First-principles data

| Crystal | Symmetry | Case | measured | Functional | Remark | ΔH$_{f}$ [eV atom⁻¹] |
|---|---|---|---|---|---|---|
| SnZrS$_{2}$Se$_{2}$ | Cm | - | - | PBE+D3(BJ) | - | -0.92 |
| NbMo | Cmmm | - | - | PET-OMAD-S (machine-learned potential) | - | -0.02 |
| MoTi$_{4}$N$_{5}$ | C2/m | - | - | PET-MAD-S 1.6 (machine-learned potential) | - | -1.67 |
| scandium oxide | C2/m | - | Sc2O3 (Ia-3): formation enthalpy = -1906.7 kJ/mol (298 K) | GGA-PBEsol | - | -3.56 |
| potassium bifluoride | I4/mcm | - | formation enthalpy = -927.7 kJ/mol, or -2.404 eV/atom (298.15 K) | GGA-PBE | doubtful: it includes the strain energy of another functional's geometry | -2.25 |
| ordered Mg$_{0.5}$Zn$_{0.5}$GeO$_{2}$ | Pm | - | - | GGA-PBEsol | - | -1.49 |
| ordered Hf$_{0.5}$Ti$_{0.5}$O$_{2}$ | P2/c | - | HfTiO4 (orthorhombic alpha-PbO2 type, disordered, Pbcn): formation enthalpy = -2034 kJ/mol (powder, 298 K, oxide-melt solution calorimetry with tabulated oxide enthalpies) | GGA-PBEsol | - | -3.39 |
| Pb$_{2}$SnCd$_{3}$Au$_{9}$ | R3 | - | - | GGA-PBEsol | - | -0.07 |
| BiAs$_{2}$SbSe$_{3}$Te$_{3}$ | - | 2D sheet | - | SevenNet-0+D3(BJ) (machine-learned potential) | - | -0.09 |
| niobium pentoxide | Pbam | - | Nb2O5 (phase not stated): formation enthalpy = -1900.8 kJ/mol (298 K) | rSCAN | doubtful: it includes the strain energy of another functional's geometry | -2.86 |
| AlIn$_{2}$N$_{2}$P | Cm | - | - | WC | doubtful: it includes the strain energy of another functional's geometry | -0.25 |
| L12 Pt$_{3}$Pr | - | - | - | GGA-PBEsol | - | -0.87 |